formula, space group, system, measured, theory, remark, result
Ti2ZrHfBa4O12, Amm2, "(100) biaxial strain, ε∥ = +2%, ε⊥ = 0", -, PBE, -, computed minimum direct band gap 2.370 eV
MoWO6, -, "sheet, uniaxially strained by +1.2% along a shortest lattice vector", -, PBEsol, doubtful, ionization potential 8.09 eV
silver bismuth selenide, P4/mmm, -, -, PBEsol, -, density of states within about 0.2 eV of the Fermi energy 0.261 states/eV per atom
nickel monoaluminide, R-3m, -, NiAl (Pm-3m): volume 11.96 Å³/atom (diffraction), PET-OMat-S (machine-learned potential), -, mean atomic volume 12.6 A^3/atom
ZrSi4C5, P3m1, -, -, MACE-MPA-0 (machine-learned potential), -, mean atomic volume 11.6 A^3/atom
InB3P2Sb2, R3m, -, -, SevenNet-0 (machine-learned potential), -, lowest optical-branch frequency at the BZ center (negative for an imaginary mode) 43.51 cm^-1
Sc2InN3, I4/mmm, -, -, PBEsol, -, computed band gap 0.44 eV
ilmenite TiFeO3, R-3, -, volume 10.53 Å³/atom (diffraction), PBEsol, -, mean atomic volume 10.1 A^3/atom
GeCuPF, P4/mmm, keeping the SnCuPF lattice, -, PBE, -, elastic stiffness constant C13 28.14 GPa; elastic stiffness constant C33 209.0 GPa; elastic stiffness constant C44 26.38 GPa; VRH Poisson's ratio 0.211; longitudinal acoustic velocity (polycrystalline average) 3.821 km/s; polycrystalline shear wave velocity 2.312 km/s
zinc blende manganese mononitride, -, -2% biaxial strain parallel to (110), -, PET-OMat-S (machine-learned potential), without LO-TO splitting, highest optical phonon frequency at Γ 571 cm^-1
AlB3N4, C2/m, -, -, HSE06@PBE, -, computed band gap 4.11 eV
InScN2, R-3m, "uniaxial strain ∥ [0001]: +3%, transverse dimensions constant", -, PBE, -, computed band gap 0.87 eV
Co9Fe3Tb2P7, P-6, -, -, PBE, -, enthalpy of formation -0.78 eV atom⁻¹
Zn8S7Te, P3m1, -, -, MACE-MPA-0 (machine-learned potential), -, mean atomic volume 21.2 A^3/atom
GaIn2As3, Imm2, sheared by +4.5% between the [001] and [100] axes, -, PBE, -, nearest-neighbor distance averaged over all atoms 2.544 Å; shortest In nearest-neighbour distance 2.641 Å; distance from indium to the furthest atom in its first coordination sphere 2.683 Å
ZnPbSSe, P3m1, -1.5% uniaxial strain parallel to [0001], -, LDA, -, energy difference ΔE with respect to the unstrained lattice 0.301 meV atom⁻¹; tension-positive uniaxial stress -0.302 GPa
AlY3O6, R3, -, -, PBE, -, computed minimum direct band gap 4.787 eV
Al2Sc3N5, R-3m, -1.5% biaxial strain parallel to (0001), -, PBEsol, -, ε⊥ (normal to the (0001) plane) 0.584 %
pyrite-type RuS2, Pa-3, -, -, PET-OMat-S (machine-learned potential), without LO-TO splitting, highest optical phonon frequency at Γ 416 cm^-1
VPtS4, P2/m, -, -, PBE, -, net spin moment 0.18 μB per atom
water, P42nm, +1.2% uniaxial strain parallel to [001], "unstrained H2O (ice, P63/mmc): optical gap 7.4 eV (ultraviolet absorption edge)", HSE06, -, computed band gap 7.58 eV
VTaGe4, Pmc21, -, -, PBE, -, computed band gap 0.00 eV
In4PAs3, R3m, -, -, MACE-MPA-0 (machine-learned potential), -, enthalpy of formation -0.24 eV atom⁻¹
Ni2LaSi2, I4/mmm, -, -, PBE, -, enthalpy of formation -0.75 eV atom⁻¹
PbAu2P2, Cmcm, -, volume 20.64 Å³/atom (diffraction), PET-OMAD-S (machine-learned potential), -, mean atomic volume 20.6 A^3/atom
WTaB4, P-6m2, -, -, SCAN, doubtful: it includes the strain energy of another functional's geometry, enthalpy of formation -0.44 eV atom⁻¹
CdMg2PAs, P3m1, "(0001) biaxial strain, ε∥ = +2.4%, ε⊥ = 0", -, PBE, -, nearest-neighbor distance averaged over all atoms 2.724 Å; shortest Cd nearest-neighbour distance 2.697 Å; distance from cadmium to the furthest atom in its first coordination sphere 2.723 Å
silicon carbide, R-3m, -1.6% uniaxial strain parallel to [11-20], "unstrained SiC (6H, P63mc): band gap 3.02 eV (indirect)", PBE, -, computed band gap 0.22 eV
titanium dioxide, Fd-3m, -, "TiO2 (phase not stated): refractive index 2.58; TiO2 (rutile, P42/mnm): electronic permittivity 7.33 (low temperature), size of the birefringence 0.287 (mean value)", LDA, -, ε∞ (isotropic average) 3.246; zero-frequency electronic refractive index (directional average) 1.802; optical anisotropy Δn (ne − no) 0.000; lowest optical-branch frequency at the BZ center (negative for an imaginary mode) 30.38 cm^-1
RhPt2Pd2Au3, P2/m, -, -, LDA, -, computed band gap 0.00 eV
La2NiO4, Fmmm, +1.5% shear strain between [110] and [001], -, PBE, -, electron effective mass m* 0.59 m_e
Ca2SeTe, R3m, -, -, AM05, -, mean atomic volume 39.0 A^3/atom